Formula	Space group	Method	Result	lab value
CuAu-type PtNi	-	PET-OMat-S (machine-learned potential)	lowest optical phonon at the zone centre (negative if imaginary) 172.7 cm⁻¹	-
AgNCO	Cmcm	PBEsol+D3(BJ)	theoretical band gap 1.9 eV	optical gap = 4.0 eV (optical)
SrCaSb2N2	Pm	r²SCAN+D3(BJ)-ATM	energy of mixing from CaSbN and SrSbN in the P21/m structure 24.32 meV/atom	-
Zn₂AgMg	I4̄m2	WC	density of states within about 0.2 eV of the Fermi level 0.246 states/eV per atom; mean Fermi velocity 10.61 10⁵ m/s	-